Simulation summary

When w-GaN:In with In at 33.3% of cation sites ((0001) film at -2% biaxial strain, one quasi-random Ga32In16N48 cell) is calculated with r²SCAN+rVV10 (remark: not checked against measurements), the unit-cell dimension a is 3.229 angstrom and the unit-cell edge c is 5.414 angstrom.
We ran DFT (r2SCAN) on NaPt<sub>3</sub>O<sub>4</sub> (Pm-3n, #223) and found that its length of lattice vector a is 5.700 angstrom. Experimentally, it has a = 5.689 Å (diffraction).
When w-ZnO:Ca with Ca at 8.33% of cation sites ((0001) film at -2% biaxial strain, one quasi-random Zn44Ca4O48 cell) is calculated with r²SCAN+rVV10 (remark: not checked against measurements), the unit-cell dimension a is 3.206 angstrom and the unit-cell edge c is 5.330 angstrom.
When layered hexagonal GaN co-doped with 8.33 cat% Sr and 8.33 cat% Sn, held flat (stress-free, one quasi-random Ga40Sr4Sn4N48 cell) is calculated with r²SCAN+rVV10 (remark: not checked against measurements), the unit-cell dimension a is 3.416 angstrom and the unit-cell edge c is 4.751 angstrom.
When layered h-AlN (constrained flat) with 18.8 cat.% Ca and charge-compensating nitrogen vacancies (6.25% of N sites) (stress-free, one quasi-random Al39Ca9N45 cell) is calculated with DFT (PBEsol) (remark: not checked against measurements), the unit-cell dimension a is 3.393 angstrom and the unit-cell edge c is 4.370 angstrom.
When perovskite SrTiO3 with 1 Zr for Ti in 4 formula units (stress-free, space group P1, pseudocubic axes a ≤ b ≤ c) is calculated with DFT-LDA (remark: not checked against measurements), the length of lattice vector a is 3.881 angstrom, the unit cell parameter b is 3.889 angstrom, the cell parameter along the c axis is 3.955 angstrom, the volume per f.u. is 59.69 Å^3, the mean metal–anion–metal bridging angle between octahedra is 166.3 degrees and the maximum absolute deviation of the lattice angles α, β, γ from 90° is 0.2 degrees.
When w-GaN:Lu with Lu at 33.3% of cation sites ((0001) film at +1% biaxial strain, one quasi-random Ga32Lu16N48 cell) is calculated with DFT (r2SCAN) (remark: not checked against measurements), the unit-cell dimension a is 3.399 angstrom and the unit-cell edge c is 5.224 angstrom.
We ran RPBE on MoSi<sub>2</sub> (I4/mmm, #139) (C11b structure, under a constant hydrostatic pressure of 8 GPa) and found that its length of lattice vector a is 3.187 angstrom and its unit-cell edge length c is 7.816 angstrom. Experiment gives MoSi2 (C11b (MoSi2 type), I4/mmm) at ambient pressure a = 3.208, c = 7.9 Å.
We ran DFT (r2SCAN) on layered hexagonal GaN alloyed with La (8.33% of the cation sublattice), flat layers imposed (clamped to the wurtzite phase's (0001) plane at -3% biaxial strain, one quasi-random Ga44La4N48 cell) (remark: not checked against measurements) and found that its unit-cell dimension a is 3.159 angstrom and its unit-cell edge c is 6.116 angstrom.
When LuCuSn (P6<sub>3</sub>mc, #186) is calculated with DFT (r2SCAN), the length of lattice vector a is 4.457 angstrom and the unit-cell edge length c is 7.114 angstrom. In experiments on LuCuSn (P63mc), a = 4.464, c = 7.09 Å (powder and single-crystal XRD).
When the polar Pca2₁ phase of ZrO<sub>2</sub> with 6.25 cat.% Y and compensating vacancies on 1.56% of O sites ((111) film at +1% biaxial strain, one quasi-random Zr30Y2O63 cell) is calculated with DFT (r2SCAN) (remark: not checked against measurements), the unit-cell dimension a is 5.314 angstrom, the b-axis lattice parameter is 5.109 angstrom and the unit-cell edge c is 5.145 angstrom.
When TaRh<sub>2</sub> (Pnma, #62) (axes b < a < c) is calculated with DFT (r2SCAN), the length of lattice vector a is 5.378 angstrom, the unit-cell parameter b is 4.197 angstrom and the unit-cell edge length c is 8.042 angstrom.
When rocksalt-structured ZnO with 8.33% of its cation sites taken by Li and 8.33% by Ga (stress-free, one quasi-random Zn40Li4Ga4O48 cell) is calculated with DFT (r2SCAN) (remark: not checked against measurements), the unit-cell dimension a is 4.248 angstrom.
We ran hybrid DFT (HSE06) on strontium- and titanium-codoped wurtzite GaN, with 4.17% and 4.17% of cation sites occupied, respectively (stress-free, one quasi-random Ga44Sr2Ti2N48 cell) (remark: not checked against measurements) and found that its unit-cell dimension a is 3.222 angstrom and its unit-cell edge c is 5.213 angstrom.
We ran DFT-LDA on rutile-phase TiO<sub>2</sub> containing 2 Sr in place of Ti and 2 vacant O sites per 8 formula units (lowest arrangement found, stress-free, space group P1, the ideal rutile cell's axes a ≤ b) (remark: not checked against measurements; the rutile cell is probably only metastable; the rutile cell is partly reconstructed; functionals give different forms of the rutile cell) and found that its length of lattice vector a is 4.576 angstrom, its unit cell parameter b is 4.837 angstrom, its cell parameter along the c axis is 3.208 angstrom, its volume per f.u. is 34.59 Å^3 and its maximum absolute deviation of the lattice angles α, β, γ from 90° is 10.0 degrees.
When zinc- and hafnium-codoped wurtzite AlN, with 25% and 25% of cation sites occupied, respectively (stress-free, one quasi-random Al24Zn12Hf12N48 cell) is calculated with DFT-LDA (remark: not checked against measurements), the unit-cell dimension a is 3.255 angstrom and the unit-cell edge c is 4.991 angstrom.
We ran DFT (PBEsol) on NaCl-type GaN with In substituting 50% of the cations (stress-free, one quasi-random Ga24In24N48 cell) (remark: not checked against measurements) and found that its unit-cell dimension a is 4.504 angstrom.
When w-Al<sub>0.67</sub>Sc<sub>0.33</sub>N:Y with Y at 8.33% of cation sites (stress-free, one quasi-random Al28Sc16Y4N48 cell) is calculated with DFT (r2SCAN) (remark: not checked against measurements), the unit-cell dimension a is 3.329 angstrom and the unit-cell edge c is 5.043 angstrom.
When perovskite SrTiO3 with 1 Si for Ti in 8 formula units (stress-free, space group R-3, pseudocubic axes a ≤ b ≤ c) is calculated with DFT (PBEsol) (remark: not checked against measurements), the length of lattice vector a is 3.861 angstrom, the unit cell parameter b is 3.861 angstrom, the cell parameter along the c axis is 3.861 angstrom, the volume per f.u. is 57.57 Å^3, the mean metal–anion–metal bridging angle between octahedra is 173.1 degrees and the maximum absolute deviation of the lattice angles α, β, γ from 90° is 0.1 degrees.
We ran r²SCAN+rVV10 on rock salt Zn0.67Mg0.33O with uncompensated vacancies on 2.08% of the O sites (stress-free, one quasi-random Zn32Mg16O47 cell) (remark: not checked against measurements) and found that its unit-cell dimension a is 4.232 angstrom.
We ran r²SCAN+rVV10 on SrZrO<sub>3</sub> (perovskite, 8 f.u. cell, 4 Ca in place of Sr) (one quasi-random cell, stress-free, space group Pm, pseudocubic axes a ≤ b ≤ c) (remark: not checked against measurements) and found that its length of lattice vector a is 4.047 angstrom, its unit cell parameter b is 4.052 angstrom, its cell parameter along the c axis is 4.059 angstrom and its volume per f.u. is 66.55 Å^3.
When zincblende GaN containing substitutional Be (2.08 at.%, cation basis) and O (2.08 at.%, anion basis) (stress-free, one quasi-random Ga47BeN47O cell) is calculated with DFT-LDA (remark: not checked against measurements), the unit-cell dimension a is 4.447 angstrom.
When indium- and gadolinium-codoped wurtzite AlN, with 12.5% and 12.5% of cation sites occupied, respectively (stress-free, one quasi-random Al36In6Gd6N48 cell) is calculated with DFT (PBEsol) (remark: not checked against measurements), the unit-cell dimension a is 3.251 angstrom and the unit-cell edge c is 5.170 angstrom.
When the polar Pca2₁ phase of HfO<sub>2</sub> with 12.5 cat.% Al and F on 6.25% of anion sites (stress-free, one quasi-random Hf28Al4O60F4 cell) is calculated with DFT (r2SCAN) (remark: not checked against measurements; a more distorted form of the stress-free polar phase is lower), the unit-cell dimension a is 5.281 angstrom, the b-axis lattice parameter is 4.980 angstrom and the unit-cell edge c is 5.050 angstrom.